Experimentally, WIr (Pmma) has a = 4.452, b = 2.76, c = 4.811 Å (diffraction, on the paper's own axes). PBEsol predicts that B19 WIr [Pmma] has a lattice constant a of 4.442 Å, a b of 2.756 Å, a lattice parameter c of 4.807 Å, a ρ of 21.22 g/cm3 and a mean nearest-neighbour (NN) spacing of 2.712 Å.

r2SCAN predicts that LiScTaCoCu2Al3 [Pm] has a lattice constant a of 6.240 Å, a b of 3.838 Å, a lattice parameter c of 6.343 Å, a ρ of 6.135 g/cm3, a mean nearest-neighbour (NN) spacing of 2.474 Å and an interaxial angle β in the conventional cell of 117.0 °.

PBEsol predicts that CrAu₂ [I4/mmm] (+1.2% uniaxial strain along [001]) has a lattice constant a of 3.378 Å, a lattice parameter c of 8.538 Å, a ρ of 15.21 g/cm3, a mean nearest-neighbour (NN) spacing of 2.765 Å, a shortest Au–neighbor distance in the first coordination shell of 2.765 Å and a longest center-to-vertex distance in the Au coordination polyhedron of 2.876 Å.

r²SCAN+D3(BJ) predicts that C₂H₆Hg₂O₆S₂ [C2/c] (at 4.5 GPa) has a lattice constant a of 14.15 Å, a b of 7.848 Å, a lattice parameter c of 8.536 Å, a ρ of 5.107 g/cm3, a mean nearest-neighbour (NN) spacing of 1.385 Å and a shortest Hg–neighbor distance in the first coordination shell of 2.270 Å.